At the PBEsol level, Sr2CeWS6 (space group P4/mmm) (at 2 GPa) shows a unit-cell parameter a of 4.912 Å, a lattice constant c of 9.854 Å, a crystallographic density D_x of 4.829 g cm⁻³, an average nearest-neighbor distance of 2.623 Å, a minimum first-shell distance around W of 2.346 Å and a longest W bond length in the first coordination shell of 2.456 Å.
According to MACE-MPA-0 (machine-learned potential), Mn4Zn3Pd (space group Im-3m) has a Hill shear modulus of 34.58 GPa, a VRH Young's modulus of 94.20 GPa and a Voigt-Reuss-Hill Poisson ratio ν_VRH of 0.362.
According to PET-OMat-S+D3(BJ) (machine-learned potential), Ge3Si3N8 (space group R3) has a volume per atom of 10 Å3/atom.
According to r2SCAN, La2Co3 (space group Cmce) ([100] axis strained by +3%, remaining dimensions unchanged) has an average DOS within approximately ±0.2 eV of the Fermi level of 0.816 states/eV per atom, a spin polarization around the Fermi energy of -19.99 % and a largest atomic spin magnetic moment of 1.671 μ_B. Measurements on unstrained La2Co3 (Cmce) find an ordered moment of 0.35 μB (powder, for Co, neutron diffraction).
At the MACE-MPA-0+D3(BJ) (machine-learned potential) level, epsilon-CoSi (under +3% shear between [001] and [110]) (remark: without LO-TO splitting) shows a top zone-centre optical mode of 449 cm^-1. As measured, unstrained CoSi (B20 cubic, P213) has a highest zone-centre phonon of 423.4 cm⁻¹ (single crystal, 40 K, inelastic neutron scattering).
At the Stillinger-Weber (force field) level, Cd3HgSe2Te2 (space group Pmm2) (biaxially strained by -2% in the (001) plane) shows a volume per atom of 30 Å3/atom.
At the PBE+D3(BJ) level, AlB5N6 (space group P-62m) shows a harmonic mean of the directional hole effective masses of 0.925 m₀.
According to PBEsol, LaTi2ScO6 (space group Cm) has a volume per atom of 12 Å3/atom.
According to MACE-MPA-0 (machine-learned potential), MnSbS3 (space group C2/m) (remark: doubtful: it includes the strain energy of another functional's geometry) has a formation energy of -0.3 eV atom⁻¹.
At the r2SCAN level, Cr3Si-type Nb3Pt (biaxially strained by +1.5% in the (111) plane) shows a unit-cell parameter a of 5.193 Å, a crystallographic density D_x of 11.24 g cm⁻³, an average nearest-neighbor distance of 2.668 Å, a minimum first-shell distance around Pt of 2.884 Å, a longest Pt bond length in the first coordination shell of 2.922 Å and a perpendicular strain ε_⊥ along the (111) normal of -1.599 %. Experimentally, unstrained Nb3Pt (Pm-3n) has a = 5.156 Å (diffraction) and a density of 11.5 g/cm³.
At the PBEsol level, CsCl-type SiRu (biaxially strained by +1.6% in the (001) plane) shows an average DOS within approximately ±0.2 eV of the Fermi level of 0.124 states/eV per atom, a strain energy per atom of 11.33 meV per atom and a mean in-plane stress σ_∥ (positive = tensile) of 9.087 GPa.
At the PET-OMat-S (machine-learned potential) level, Cu3TaAs2I2 (space group Cc) shows a formation energy of -0.1 eV atom⁻¹.
According to PET-MAD-S 1.6 (machine-learned potential), Cu4SbAs (space group P4mm) (biaxially strained by +2.25% in the (001) plane) has a strain energy per atom of 5.879 meV per atom and a mean in-plane stress σ_∥ (positive = tensile) of 2.590 GPa.
At the MACE-MPA-0 (machine-learned potential) level, TiTa2NbC4 (space group P2/m) (uniaxial [010] strain of -1.6%) shows a volume per atom of 11 Å3/atom.
At the GW (G0W0 from PBE) level, zinc-blende SiGe (space group F-43m) shows a calculated lowest direct band-gap energy E_dir of 2.873 eV.
At the r2SCAN level, InAl2BP4 (space group P3m1) (uniaxial [0001] strain of +1.5%) shows a strain energy per atom of 2.757 meV per atom and a uniaxial stress σ (positive in tension) of 3.056 GPa.
According to LDA, CuScO2 (space group P4/mmm) has an average DOS within approximately ±0.2 eV of the Fermi level of 0.276 states/eV per atom and a mean Fermi velocity ⟨v_F⟩ of 5.390 10⁵ m/s.
According to r2SCAN, BaPbTi2O6 (space group Imm2) (biaxially strained by -0.5% in the (001) plane) has a strain energy per atom of 0.659 meV per atom and a mean in-plane stress σ_∥ (positive = tensile) of -1.688 GPa.
According to GFN1-xTB (tight binding), SiC3 (space group P-4m2) (biaxially strained by +1.5% in the (001) plane) has a volume per atom of 8 Å3/atom.
According to PBEsol, SnSiC2 (space group P3m1) (ordered P3m1 structure with 12% unlike-atom pairs) has a crystallographic density D_x of 5.424 g cm⁻³, an average nearest-neighbor distance of 1.984 Å, a unit-cell parameter a of 3.323 Å and a lattice constant c of 21.88 Å.
According to PET-OMAD-S (machine-learned potential), InAlAsSb (space group R3m) ([0001] axis strained by -1.5%, remaining dimensions unchanged) has a softest optical mode frequency at q = 0 (negative if unstable) of 40.74 cm^-1.
At the PBE+U level, Ca3TiO5 (space group I4/mcm) shows a calculated lowest direct band-gap energy E_dir of 3.087 eV.
At the CHGNet 0.3.0+D3(BJ) (machine-learned potential) level, W3MoSe8 (space group Pmm2) (+2% biaxial strain in the (010) plane) shows a strain energy per atom of 9.096 meV per atom and a mean in-plane stress σ_∥ (positive = tensile) of 3.624 GPa.
At the PBE level, CoVS4 (space group Cmmm) (remark: doubtful: it includes the strain energy of another functional's geometry) shows a formation energy of -0.4 eV atom⁻¹.
At the LDA level, wurtzite CdO (space group P63mc) (remark: doubtful) shows a Hill shear modulus of 14.65 GPa, a VRH Young's modulus of 42.07 GPa, an elastic modulus C11 of 144.2 GPa, an elastic modulus C12 of 114.6 GPa, an elastic modulus C13 of 100.6 GPa and an elastic modulus C33 of 107.5 GPa.
According to MACE-MPA-0 (machine-learned potential), MgNb2O6 (space group P42/mnm) has a softest optical mode frequency at q = 0 (negative if unstable) of -114.4 cm^-1.
According to PBE, Pb2Sn2S3Se (space group R3m) has a volume per atom of 27 Å3/atom.
At the PET-OMat-S (machine-learned potential) level, W3AlC2 (space group P63/mmc) shows a formation energy of 0.1 eV atom⁻¹.
At the MACE-MPA-0 (machine-learned potential) level, CaHf2O5 (space group Cmcm) (+0.75% biaxial strain in the (001) plane) shows a volume per atom of 15 Å3/atom.
At the LDA level, CuPt-ordered InGaP2 (space group R3m) (-1% biaxial strain in the (0001) plane) shows a strain energy per atom of 2.181 meV per atom and a mean in-plane stress σ_∥ (positive = tensile) of -1.640 GPa.
According to Tersoff (force field), alpha-cristobalite SiO2 (space group P41212) (+1% biaxial strain in the (110) plane) has a volume per atom of 15 Å3/atom. Measurements on unstrained SiO2 (P41212) find a volume of 14.40 Å³/atom (338 K, diffraction).
At the GFN1-xTB (tight binding) level, SiSn (space group Pmma) shows a compression modulus of 70 GPa.